First-principles data

DFT (PBEsol) run on tetragonal barium chromium sulfide BaCrS2 (P4/nmm), spins up-up-down-down finished: maximum atom-resolved spin moment = 3.184 Bohr magnetons, E − E(FM start) = 32.91 meV per Cr atom
r2SCAN+rVV10 run on tetragonal calcium nickel oxide CaNiO (P4_2/mmc), on the lattice of CaNiN finished: maximum atom-resolved spin moment = 0.000 Bohr magnetons
hybrid DFT (HSE06) run on monoclinic chromium platinum selenide CrPt3Se8 (C2/m) finished: maximum atom-resolved spin moment = 3.073 Bohr magnetons
DFT (PBEsol) run on monoclinic sodium gold cobalt oxide Na2AuCoO4 (Pm), -1% biaxial strain in the (100) plane finished: maximum atom-resolved spin moment = 1.490 Bohr magnetons, energy relative to the unstrained structure = 1.106 meV/atom, average in-plane stress (tensile positive) = -1.002 GPa
hybrid DFT (HSE06) run on Mg2CoCuO6 (R3), on the lattice of Mg2IrCuO6 (remark: doubtful) finished: maximum atom-resolved spin moment = 1.034 Bohr magnetons
LDA (VWN) run on FePd3 (Pmmn), spins up-up-down-down finished: maximum atom-resolved spin moment = 3.179 Bohr magnetons, ΔE vs. the FM-start solution = 85.12 meV per Fe atom [expt.: FePd3 (Cu3Au type, Pm-3m): ordered moment 2.73 μB (for Fe, 300 K, neutron diffraction and magnetization)]
DFT (r2SCAN) run on orthorhombic intermetallic Co2Pt2NiAl5 (Amm2), +2.4% uniaxial strain along [010] (remark: doubtful) finished: maximum atom-resolved spin moment = 0.988 Bohr magnetons
hybrid DFT (HSE06) run on trigonal lead manganese tungsten oxide PbMnWO6 (P312) finished: maximum atom-resolved spin moment = 2.959 Bohr magnetons
hybrid DFT (HSE06) run on monoclinic iron aluminum oxide FeAlO4 (P2_1/c), on the lattice of RuAlO4 finished: maximum atom-resolved spin moment = 3.008 Bohr magnetons
hybrid DFT (HSE06) run on alpha-Sr2VO4 (I4/mmm), -0.5% biaxial strain in the (100) plane (remark: doubtful: the cells may be in different spin or electronic states, so their differences needn't come from the stated change) finished: maximum atom-resolved spin moment = 0.946 Bohr magnetons
hybrid DFT (HSE06) run on rhombohedral barium nickel oxide Ba6Ni5O15 (R32) finished: maximum atom-resolved spin moment = 1.699 Bohr magnetons
DFT (r2SCAN) run on tetragonal intermetallic MnAl3 (P4_2/mnm), +1.6% biaxial strain in the (001) plane, other dimensions held finished: maximum atom-resolved spin moment = 1.189 Bohr magnetons
hybrid DFT (HSE06) run on cubic barium magnesium rhodium oxide Ba2MgRhO6 (Fm-3m) (remark: not the ground state) finished: maximum atom-resolved spin moment = 1.514 Bohr magnetons
TASK run on orthorhombic SrRuO3 (SRO) (Imma) finished: maximum atom-resolved spin moment = 1.472 Bohr magnetons [expt.: SrRuO3 (perovskite, Pnma): ordered moment 1.4 μB (for Ru, neutron diffraction)]
HSE12 run on CoPtPd2 (I-4m2) finished: maximum atom-resolved spin moment = 2.651 Bohr magnetons
HSE12s run on hexagonal rubidium iron iodide RbFeI3 (P6_3/mmc), spins up-up-down-down finished: maximum atom-resolved spin moment = 3.640 Bohr magnetons
hybrid DFT (HSE06) run on CsTlMnCl4Br2 (I-4m2) finished: maximum atom-resolved spin moment = 3.393 Bohr magnetons
hybrid DFT (HSE06) run on tetragonal BiFeO3 (bismuth ferrite) (P4mm) finished: maximum atom-resolved spin moment = 4.083 Bohr magnetons [expt.: BiFeO3 (rhombohedrally distorted perovskite, R3c): ordered moment 4.11 μB (single crystal, for Fe)]
DFT (r2SCAN) run on zincblende manganese telluride finished: maximum atom-resolved spin moment = 4.517 Bohr magnetons, mL (most magnetic element) = 0.012 Bohr magnetons [expt.: MnTe (hexagonal NiAs type, P63/mmc): ordered moment 4.8 μB (for Mn, neutron diffraction)]
CAM-B3LYP run on triclinic Cd2Mn2SSe3 (P1), +2.4% uniaxial strain along [001] finished: maximum atom-resolved spin moment = 4.483 Bohr magnetons
HSEsol run on Cs2CrClBr5 (I4mm), spins alternating (001) planes finished: maximum atom-resolved spin moment = 2.453 Bohr magnetons
hybrid DFT (HSE06) run on orthorhombic calcium vanadium oxide Ca2VO4 (Pbam), spins ferromagnetic finished: maximum atom-resolved spin moment = 1.010 Bohr magnetons
DFT (r2SCAN) run on monoclinic potassium nickel lead oxide K2NiPbO4 (P2/m) finished: maximum atom-resolved spin moment = 1.677 Bohr magnetons
r2SCAN-L run on SrOsF6 (R-3) finished: maximum atom-resolved spin moment = 1.567 Bohr magnetons